Calculated properties

We ran DFT (r2SCAN) on rhombohedral Fe$_{3}$Si$_{2}$ (R$\bar{3}$m) (remark: doubtful: it includes the strain energy of another functional's geometry) and found that its formation energy from the elements is -0.13 eV atom⁻¹.
When rhombohedral Al$_{3}$Ag$_{4}$La (R$\bar{3}$m) is calculated with PET-OMat-S (machine-learned potential), the formation energy from the elements is -0.21 eV atom⁻¹.
We ran DFT (r2SCAN) on tetragonal GeSc$_{2}$Te$_{4}$ (I$\bar{4}$m2) (remark: doubtful: it includes the strain energy of another functional's geometry) and found that its formation energy from the elements is -0.94 eV atom⁻¹.
When tetragonal copper monotelluride (CuTe) (P4$_{2}$/mnm) is calculated with DFT (PBEsol), the formation energy from the elements is 0.03 eV atom⁻¹. Measurements on CuTe (Pmmn) find a formation enthalpy of -23.6 kJ/mol (powder, 298 K, emf).
We ran hybrid DFT (HSE06) on monoclinic AgKO$_{2}$ (C2/c) and found that its formation energy from the elements is -0.58 eV atom⁻¹.
We ran hybrid DFT (HSE06) on hexagonal GaFe$_{2}$La (P6$_{3}$/mmc) and found that its formation energy from the elements is -0.09 eV atom⁻¹.
When rhombohedral BaP$_{2}$HfO$_{6}$ (R$\bar{3}$) is calculated with hybrid DFT (HSE06), the formation energy from the elements is -2.74 eV atom⁻¹.
When monoclinic C$_{6}$H$_{18}$Si$_{2}$S (C2/c) is calculated with r2SCAN+rVV10, the formation energy from the elements is -0.29 eV atom⁻¹.
When Fe2Co2Ni3 (Cmmm) is calculated with r2SCAN+rVV10 (remark: doubtful: it includes the strain energy of another functional's geometry), the formation energy from the elements is -0.03 eV atom⁻¹.
We ran rev-vdW-DF2 on HfZrTiSe6 (Cm) and found that its formation energy from the elements is -1.27 eV atom⁻¹.
When triclinic AuCsS$_{2}$O$_{8}$ (P$\bar{1}$) is calculated with DFT (r2SCAN), the formation energy from the elements is -1.38 eV atom⁻¹.
When tetragonal Cu$_{4}$Ti$_{3}$Co (P4mm) is calculated with DFT-LDA (remark: doubtful: it includes the strain energy of another functional's geometry), the formation energy from the elements is -0.06 eV atom⁻¹.